With SevenNet-0 (machine-learned potential), we obtain for tetragonal CoPdGe (P4/nmm) (remark: without LO-TO splitting) a highest phonon wavenumber at q = 0 (without LO–TO splitting) of 267 1/cm.
Calculations on rhombohedral ordered Ga0.2Al0.8As (R3m) with TPSS yield a computed band-gap energy of 1.4 eV.
With PBE, we obtain for Cs2AgInCl6 double perovskite (Fm-3m) (ε_biax = +4.5% in the (001) plane) a volume per atom of 32 Å3/atom. When unstrained Cs2AgInCl6 (Fm-3m) is measured, the volume is 28.68 Å³/atom (213 K, diffraction).
Calculations on monoclinic TiNiSi4 (P2/c) with PW91 yield a density of states within about 0.4 eV of the Fermi energy of 0.347 states/eV per atom.
Calculations on orthorhombic CoFe (Cmmm) (-3% biaxial strain in (001), no Poisson relaxation) with PBE yield a magnetization M of 2.1 μB per atom. Experiment gives unstrained CoFe (Pm-3m) a saturation moment per atom of 2.42 μB (ordered alloy).
With MACE-MPA-0+D3(BJ) (machine-learned potential), we obtain for orthorhombic CdZnSnO4 (Pmma) a G_VRH of 46.40 GPa, a modulus of elasticity (Hill average) of 125.1 GPa, a VRH Poisson's ratio of 0.348, a v_L (polycrystal) of 5.518 km/s, an aggregate shear-wave velocity V_S of 2.666 km/s and an elastic Debye temperature θ_D of 378.5 K.
With SevenNet-0 (machine-learned potential), we obtain for orthorhombic RuNbO4 (Cmmm) (remark: without LO-TO splitting) a highest phonon wavenumber at q = 0 (without LO–TO splitting) of 618 1/cm.
Calculations on rhombohedral ordered Sn0.2Ge0.8S (R3m) with revPBE yield a ΔE_f of -0.3 eV atom⁻¹.
With GLLB-SC, we obtain for rutile SnO2 (P42/mnm) (ε_biax = +1% in the (001) plane) an effective mass of electrons of 0.23 m_0. In the lab, unstrained SnO2 (P42/mnm) shows an electron mass of 0.3 m_e (density-of-states).
With LDA, we obtain for Mg2SiO4 (Fd-3m) (-2.4% uniaxial strain along [110], other dimensions held) a reciprocal of the direction-averaged inverse hole effective mass of 1.886 m_0, an energy relative to the unstrained structure of 6.257 meV/atom and a uniaxial stress (+ tensile, − compressive) of -9.325 GPa.
Calculations on cubic LaTiO3 (ε_biax = +2.4% in the (001) plane) with PBEsol yield a volume per atom of 12 Å3/atom. In the lab, unstrained LaTiO3 (Pm-3m) shows a volume of 12.05 Å³/atom (diffraction).
With PBEsol, we obtain for tetragonal Hf2N (P42/mnm) (ε_biax = -1% in the (001) plane) a strain component in the direction normal to (001) of 0.555 %.
Calculations on a 2D form of ZnSc2Se4 with r2SCAN yield a computed band-gap energy of 1.3 eV.
With PET-OMat-S (machine-learned potential), we obtain for monoclinic Cd3HgZn2S6 (Cm) (uniaxially strained by -1.2% along [100]) an energy relative to the unstrained structure of 0.647 meV/atom and a uniaxial stress (+ tensile, − compressive) of -0.711 GPa.
With PBEsol, we obtain for a 2D form of CdBiSe2Cl a reciprocal of the direction-averaged inverse hole effective mass of 0.383 m_0.
With optB86b-vdW, we obtain for A15 V3Pt (Pm-3n) a density of states within about 0.2 eV of the Fermi energy of 1.397 states/eV per atom.